formula, space group, system, method, remark, result, experiment
LuScBiTe, P1, -, HSE, -, density of states within about 0.4 eV of the Fermi level 0.423 states/eV per atom; energy of mixing from Sc2BiTe and Lu2BiTe in the R-3m structure 3.247 meV/atom, -
Mg4BrClI6, Cm, -, rVV10, -, bulk modulus 19 GPa, -
ZnAlBiTe, R3m, -, GGA-PBEsol, -, shear modulus (Hill average) 23.24 GPa; Young's modulus (Hill average) 59.57 GPa; elastic constant C11 80.58 GPa; elastic constant C12 29.87 GPa; elastic constant C13 25.07 GPa, -
Pb2SnS2Te, P3m1, -, GGA-PBEsol, -, elastic constant C44 49.22 GPa; Poisson's ratio (Hill average) 0.263; longitudinal speed of sound in a polycrystal 3.611 km/s; transverse speed of sound in a polycrystal 2.047 km/s; elastic Debye temperature 224.9 K, -
ordered Mo0.4W0.6C, Amm2, using the Ta2W3C5 cell parameters, HSEsol+SOC, -, computed band gap 0.00 eV, -
RbYS2, R-3m, -, LDA, -, volume 25.6 Å³/atom, "volume = 26.95 Å³/atom (302 K, diffraction)"
AgGa4AlS8, P-42m, using the AgGa4AlSe8 cell parameters, GGA-PBEsol, without LO-TO splitting, top optical phonon 413 cm-1, -
BaCaBiBr, R-3m, -, HSE, -, computed band gap 2.46 eV, -
Sr2Au3Si, R-3m, -, HSE, -, bulk modulus 69 GPa, -
Hf3TiO8, C2/m, -2.4% biaxial strain in the (001) plane, r²SCAN, without LO-TO splitting, top optical phonon 820 cm-1, -
BaCdCu, P-6m2, -, BLYP, -, lowest optical phonon at the zone centre (negative if imaginary) 78.85 cm⁻¹, -
AgNi2Si, I4/mcm, -, HSE, doubtful: it includes the strain energy of another functional's geometry, energy of formation -0.08 eV/atom, -
Hg4CdSeTe4, R3m, -, M08-SO, -, computed smallest direct gap 0.905 eV, -
Si3GeN4O2, P1, -, MS1, -, volume 12.4 Å³/atom, -
InHf4N4, I4/m, -, HISS, -, density of states within about 0.2 eV of the Fermi level 0.302 states/eV per atom, -
Fr2CuAgTiTe4, C222, -, PET-MAD-S 1.6+D3(BJ) (machine-learned potential), -, volume 34.7 Å³/atom, -
ordered Mg0.6Zn0.4O, R-3m, "(0001) biaxial strain, ε = +1.6%", HSE, -, computed smallest direct gap 4.564 eV, -
indium monotelluride (InTe), Pnnm, -, GGA-PBEsol, -, density 6.920 g/cm³; mean distance to the nearest neighbour 2.913 Å; lattice constant a 4.396 Å; lattice constant b 12.03 Å; lattice constant c 4.402 Å; mean distance from the Te site to its 3 nearest neighbours 3.047 Å, InTe (I4/mcm): density = 6.29 g/cm³ (298 K)
HgSiN2, I-42d, -, PET-OMAD-S (machine-learned potential), -, bulk modulus 179 GPa, -
LaTeF, P-6m2, -, LDA, -, computed band gap 0.45 eV, -
In2NSb, Pmc21, -, WC, -, energy of formation 0.09 eV/atom, -
Na2LiAu3C6, R32, -, r2SCAN+D4, -, hole mass (harmonic mean over directions) 0.853 m_e, -
VRh, Pmma, -, HSE03, -, lowest optical phonon at the zone centre (negative if imaginary) -74.29 cm⁻¹, -
HfCo3Al2, P4/mmm, -, rVV10, doubtful: it includes the strain energy of another functional's geometry, energy of formation -0.49 eV/atom, -
ordered MgMnSi0.75Ge0.25, I4mm, uniaxially strained by +0.5% along [110], HSE, not the ground state, net moment 1.36 μB/atom, -
V2Al3, C2/m, -, GGA-PBEsol, -, volume 14.2 Å³/atom, -
BeZn2Te3, P3m1, -, HSE, -, volume 26.7 Å³/atom, -
SnSTe, P63mc, "+2% uniaxial strain along [1-100], other dimensions held", LDA, -, density of states within about 0.2 eV of the Fermi level 0.306 states/eV per atom, -
BiCuO4, Cmmm, "(001) biaxial strain, ε = -1%", SCAN, -, density of states within about 0.2 eV of the Fermi level 0.376 states/eV per atom, -
MnIr2, Cmmm, -, r²SCAN, -, density of states within about 0.2 eV of the Fermi level 0.935 states/eV per atom; spin polarisation near the Fermi level 55.05 %; largest spin moment on one atom 3.458 μB, -
HfPb2GeO8, Pmmm, -, r2SCAN-L, -, volume 12.7 Å³/atom, -
MnFe2Pt, R-3m, on the lattice of MnFe2Ni, GGA-PBEsol, -, density of states within about 0.2 eV of the Fermi level 1.273 states/eV per atom; mean Fermi velocity 3.397 10⁵ m/s; spin polarisation near the Fermi level -2.04 %; largest spin moment on one atom 0.329 μB, -